| compound | space group | case | method | result | experimental value |
|---|---|---|---|---|---|
| Co5Ni2Si2Ge2 | P3m1 | - | GGA-PBEsol | V/N 11.3 A^3/atom | - |
| LaFe2Pb | P63/mmc | - | MACE-MPA-0 (machine-learned potential) | formation enthalpy 0.16 eV per atom | - |
| ZrCo5 | F-43m | uniaxial strain ∥ [111]: -1.2% | GGA-PBEsol | DOS within ~0.2 eV of E_F 1.298 states/eV per atom; spin polarization around the Fermi energy -71.17 %; largest local spin magnetic moment μ_spin 1.655 μB; magnetocrystalline anisotropy energy (positive for an easy axis) -0.020 meV per atom; E_MCA/V (easy axis positive) -0.265 MJ/m³; m_L (most magnetic element) 0.072 μB | - |
| Pb5SnS3Te3 | P3m1 | uniaxial strain ∥ [0001]: -1.2% | r²SCAN | calculated E_gap 0.62 eV | - |
| Ga4TeS3 | Pm | under +3.38% shear between [100] and [010] | rev-vdW-DF2 | calculated direct gap E_g,dir 0.853 eV | - |
| Hf5Al | P-62m | - | OFR2 | formation enthalpy -0.12 eV per atom | - |
| RhNi2Cu5 | C2/m | - | r²SCAN | spectral reflectance at 589 nm 64.14 %; index of refraction at 589 nm 2.437; k at 589 nm 3.921; index of refraction at 193 nm 1.255; k at 193 nm 1.816 | - |
| AgPtCu2 | P2/c | - | PET-MAD-S 1.6 (machine-learned potential) | V/N 14.1 A^3/atom | - |
| C11b Cr2Al | I4/mmm | +1% uniaxial strain along [100] | MS-B86bl | DOS within ~0.2 eV of E_F 0.770 states/eV per atom; mean Fermi velocity ⟨v_F⟩ 3.044 10⁵ m/s | - |
| Ba2UCoO6 | Fm-3m | - | GGA-PBEsol | VRH shear modulus G 52.30 GPa; aggregate Young's modulus Y (VRH) 138.4 GPa; largest local spin magnetic moment μ_spin 2.406 μB; ν_H 0.323; polycrystalline longitudinal sound velocity 5.052 km/s; transverse elastic wave velocity in the polycrystal 2.582 km/s | - |
| zinc-blende mercury selenide | F-43m | - | r²SCAN | formation enthalpy -0.26 eV per atom | formation enthalpy = -43.3 kJ/mol, or -0.224 eV/atom |
| Hf5In2N3 | R-3m | - | GGA-PBEsol | formation enthalpy -1.33 eV per atom | - |
| CaTe | Pm-3m | at 1 GPa | SevenNet-l3i5 (machine-learned potential) | V/N 29.6 A^3/atom | CaTe (Fm-3m) at ambient pressure: volume = 31.93 Å³/atom (diffraction) |
| Mn3Si | Fm-3m | +1% biaxial strain in the (001) plane | MVS | DOS within ~0.2 eV of E_F 0.677 states/eV per atom; mean Fermi velocity ⟨v_F⟩ 1.907 10⁵ m/s; spin polarization around the Fermi energy 56.00 %; largest local spin magnetic moment μ_spin 2.660 μB | unstrained Mn3Si (DO3, Fm-3m): ordered moment = 1.7 μB (for Mn, B site, neutron diffraction) |
| K2PdHg2Cl8 | C2/m | - | LDA | calculated E_gap 1.46 eV | - |
| NbRu2In | Fm-3m | - | PET-OMat-S (machine-learned potential) | formation enthalpy -0.23 eV per atom | - |